Simulation summary

At the SCAN level, lithium niobate-type magnesium titanate (remark: doubtful: it includes the strain energy of another functional's geometry) shows an E_f of -3.31 eV atom⁻¹. In the lab, MgTiO3 (R-3) shows a formation enthalpy of -1572 kJ/mol (powder, 298 K, quoted from thermochemical tables).
According to RPBE, Cu2ScGaO4 (space group P-3m1) has an E_f of -1.78 eV atom⁻¹.
According to PBE0, a free-standing 2D crystal of Br₄CdMg has an electron affinity χ of 2.83 eV.
According to DFT (PBE), cubic perovskite lead metastannate (started as Pmmm) has a calculated minimum vertical band gap of 1.413 eV. Experiment gives PbSnO3 (Fd-3m) a band gap of 2.8 eV (powder, UV-vis diffuse reflectance).
At the r2SCAN meta-GGA level, LaNbO4 (space group Cmmm) shows a hole effective mass (harmonic mean over directions) of 1.315 m_e.
According to DFT (PBEsol), Al₈O₈Se₃Te (space group C2/m) has an average volume per atom of 15.3 Å^3/atom.
At the PBE+U level, Cr₂O₆Te (space group P4₂/mnm) shows a magnetization M of 0.00 μ_B/atom.
At the DFT (PBEsol) level, a free-standing 2D crystal of MoS₄W shows a hole effective mass (harmonic mean over directions) of 0.480 m_e.
According to HSE06@PBE, MoNa₄O₈W (space group F4̄3m) (+2.4% uniaxial strain along [110]) has a calculated minimum vertical band gap of 6.374 eV.
At the PET-OMat-S (machine-learned potential) level, a sheet of Hf3ZrSe4Te4 (-1.5% biaxial strain in its plane) shows an E(ε) − E(0) of 3.607 meV per atom and an average in-plane stress σ_2D (+ tensile, − compressive) of -0.881 N/m.
At the DFT (PBEsol) level, Nb2O5 (space group P2/m) shows a structural energy difference relative to the I4/mmm form of -122.1 meV per atom.
According to DFT-LDA, Cd₂MgTe₅Zn₂ (space group Imm2) has a CBM effective mass of 0.09 m_e.
According to MACE-MPA-0 (machine-learned potential), cubic Y2O3 (space group Ia-3) (+1.2% biaxial strain in the (001) plane) has an average volume per atom of 15.5 Å^3/atom. Experimentally, unstrained Y2O3 (Ia-3) has a volume of 14.87 Å³/atom (diffraction).
At the vdW-DF-C09 level, Ag₅O₆Pb₂ (space group P3̄1m) (-3.6% uniaxial strain along [0001]) shows a calculated E_gap of 0.00 eV. In experiments on unstrained Ag5O6Pb2 (P-31m), the band gap is 0 eV (a metal, no gap).
According to GW (G₀W₀@PBE), GeSiO4 (space group Cmmm) (-1.5% biaxial strain in the (001) plane) has a calculated minimum vertical band gap of 5.187 eV.
At the WC level, pre-perovskite lead titanate (+3% biaxial strain in the (001) plane, other dimensions held) shows a calculated minimum vertical band gap of 2.360 eV.
According to DFT (PBEsol), O₆Sn₂TiZr (space group P4mm) has a hole effective mass (harmonic mean over directions) of 0.523 m_e.
At the r2SCAN meta-GGA level, N₅Sc₄Y (space group R3̄m) shows an average volume per atom of 12.1 Å^3/atom.
At the PET-MAD-S 1.6 (machine-learned potential) level, Ga5P4Sb (space group Imm2) shows an E_f of -0.43 eV atom⁻¹.
At the DFT (PBE) level, orthorhombic CrVO4 (space group Cmcm) (remark: not the ground state) shows a magnetization M of 0.50 μ_B/atom.
According to PBE+U, Mn2SbNbO6 (space group Cmcm) has a magnetization M of 0.00 μ_B/atom.
At the DFT (PBEsol) level, Si₂TaTi (space group P6̄m2) shows a Debye temperature from elastic constants of 391.3 K.
According to DFT (PBE), C₃Pb₃Sn₂Ti₂ (space group P3m1) has a magnetization M of 0.24 μ_B/atom.
At the PET-OMAD-S (machine-learned potential) level, RhPtPb4 (space group I422) shows a Voigt–Reuss–Hill shear modulus of 24.78 GPa, an aggregate Young's modulus Y (VRH) of 67.66 GPa, a C11 of 120.2 GPa, a C12 of 64.97 GPa, a C13 of 62.54 GPa and a C33 of 132.4 GPa.